DFT results

- GaB5P6 [P1, triclinic]: DFT (r2SCAN) computed maximum gap around the Fermi energy 0.367 eV, computed electronic gap between occupied and empty levels 0.367 eV
- TiO2-II [Pbcn]: B1WC computed maximum gap around the Fermi energy 4.113 eV, computed electronic gap between occupied and empty levels 4.113 eV [observed: TiO2 (Pbcn): optical gap = 3.18 eV (nanostructure, roughly, taken as an indirect gap, at an unstated temperature, by EELS and diffuse reflectance, on a nanocrystalline powder)]
- SrCa2WN4 [Pmn21], neutral Sr vacancy, 32-atom cell: hybrid DFT (HSE06) computed maximum gap around the Fermi energy 2.735 eV, computed electronic gap between occupied and empty levels 0.170 eV, total spin magnetic moment of the cell 2 μ_B, maximum local spin moment 0.427 μ_B
- InSnBr3 [R3c, rhombohedral], In-site Pb (Pb_{In}), 1 in 6: DFT (r2SCAN) computed maximum gap around the Fermi energy 1.543 eV, computed electronic gap between occupied and empty levels 0.000 eV
- CsNaSe [P4/nmm, tetragonal], Na-site Hg (Hg_{Na}), 1 in 8: MS-B86bl (remark: doubtful) computed maximum gap around the Fermi energy 1.306 eV
- K2NaRhH6 [P-3m1], Ca substituting for K, 1 in 12: hybrid DFT (HSE06) computed maximum gap around the Fermi energy 3.954 eV, computed electronic gap between occupied and empty levels 0.000 eV
- Mg2Cd3HgTe6 [P3m1, trigonal]: BEEF-vdW computed maximum gap around the Fermi energy 0.455 eV, computed electronic gap between occupied and empty levels 0.455 eV
- ordered Cd0.25Zn0.75S [R3m, rhombohedral], neutral S-site vacancy (V_{S}) (site 1 of 4), 32-atom cell: DFT (r2SCAN) computed maximum gap around the Fermi energy 1.895 eV, computed electronic gap between occupied and empty levels 1.895 eV [observed: Cd0.25Zn0.75S (alloy, P63mc): band gap = 3.2 eV (film, optical absorption)]